BSe (R-3m) was studied in PET-MAD-S 1.6+D3(BJ) (machine-learned potential) (remark: without LO-TO splitting), where its maximum zone-center phonon frequency (no LO-TO splitting) equals 1011 cm^-1. Ta₂W₂Mo (I4mm, No. 107) (+3% uniaxial deformation along [100], cell otherwise fixed) was studied in DFT-r2SCAN (remark: without LO-TO splitting), where its maximum zone-center phonon frequency (no LO-TO splitting) equals 240 cm^-1. Within DFT-r2SCAN, In2AlNAs2 (I-4m2) (-0.5% biaxial strain in the (001) plane) (remark: without LO-TO splitting) is found to have a maximum zone-center phonon frequency (no LO-TO splitting) of 436 cm^-1. Within DFT-PBEsol, Ta₂Ru (P4/mmm, No. 123) (remark: without LO-TO splitting) is found to have a maximum zone-center phonon frequency (no LO-TO splitting) of 195 cm^-1. Au₂GaAlO₄ (P6̄m2, No. 187) was studied in r2SCAN+D4 (remark: without LO-TO splitting), where its maximum zone-center phonon frequency (no LO-TO splitting) equals 792 cm^-1. CuGa₂AsS₂ (I4̄m2, No. 119) (uniaxial strain ε = -2% along [100]) was studied in DFT-HSE06 (remark: without LO-TO splitting), where its maximum zone-center phonon frequency (no LO-TO splitting) equals 358 cm^-1. Rb₂ZrCl₄Br₂ (I4/mmm, No. 139) was studied in PET-MAD-S 1.6+D3(BJ) (machine-learned potential) (remark: without LO-TO splitting), where its maximum zone-center phonon frequency (no LO-TO splitting) equals 316 cm^-1. When unstrained AlSb (F-43m) is measured, the highest zone-centre phonon is 319 cm⁻¹ (infrared reststrahlen reflectivity). Within DFT-HSE06, B3 aluminium antimonide (applied [110]–[001] shear of +2.25%) (remark: without LO-TO splitting) is found to have a maximum zone-center phonon frequency (no LO-TO splitting) of 322 cm^-1. Within DFT-PBEsol, Hf₂RuAu (Fm3̄m, No. 225) (constrained to the Hf₂RuCu lattice) (remark: without LO-TO splitting) is found to have a maximum zone-center phonon frequency (no LO-TO splitting) of 163 cm^-1. TiSi2-type RuAl₂ (under biaxial strain of +1% in the (100) plane) was studied in DFT-r2SCAN (remark: without LO-TO splitting), where its maximum zone-center phonon frequency (no LO-TO splitting) equals 468 cm^-1. NiSi2 (Fm-3m) (+2.25% biaxial strain in the (110) plane) was studied in MACE-MPA-0 (machine-learned potential) (remark: without LO-TO splitting), where its maximum zone-center phonon frequency (no LO-TO splitting) equals 277 cm^-1. Ba₂PdGe (Amm2, No. 38) was studied in PET-MAD-S 1.6 (machine-learned potential) (remark: without LO-TO splitting), where its maximum zone-center phonon frequency (no LO-TO splitting) equals 203 cm^-1.